Simulation summary

crystal, symmetry, case, theory, result, measured
C15 HfV2, Fd-3m, -, vdW-DF-cx, longitudinal sound velocity 4.03 km s⁻¹; S-wave velocity VS 0.603 km s⁻¹; Debye temperature (ΘD) 81.3 K, "Debye temperature = 187 K (Laves phase, calorimetric)"
cubic diamond (C), -, -, LAK, aggregate shear modulus 561 GPa; isotropic Young's modulus 1179 GPa; orientation-averaged Poisson's ratio 0.0510; elastic constant C11 1117 GPa; elastic constant C12 97.6 GPa; elastic constant C13 97.6 GPa, "shear modulus = 532.23 GPa (cubic, 298 K, quasi-isotropic), Young's modulus = 1000 GPa (diamond, 298 K), Poisson's ratio = 0.069 (diamond), C11 = 1076 GPa (diamond, 300 K), C12 = 125 GPa (diamond, single crystal, 298 K, adiabatic)"
Co2SiO4, Pnma, -, DFT-LDA, formation energy from the elements -1.72 eV atom⁻¹, "formation enthalpy = -1412 kJ/mol (olivine, 298.15 K)"
covellite CuS, No. 194, -, HSE, length of lattice vector a 3.809 Å; c-axis length 16.421 Å, "a = 3.792, c = 16.34 Å (covellite, 298 K, X-ray diffraction)"
B2 ScAl, Pm-3m, -, optB86b-vdW, length of lattice vector a 3.359 Å, "a = 3.45 Å (CsCl type, 298 K)"
cubic double perovskite Ba2MgWO6, -, at the r²SCAN equilibrium geometry, CAM-B3LYP, theoretical VBM–CBM gap 7.48 eV, -
Ca2Ge, Pnma, -, HSE, formation energy from the elements -0.65 eV atom⁻¹, -
1T-SnSe2, -, -, revPBE+D3, length of lattice vector a 3.825 Å; c-axis length 5.859 Å, "a = 3.811, c = 6.137 Å (powder X-ray diffraction)"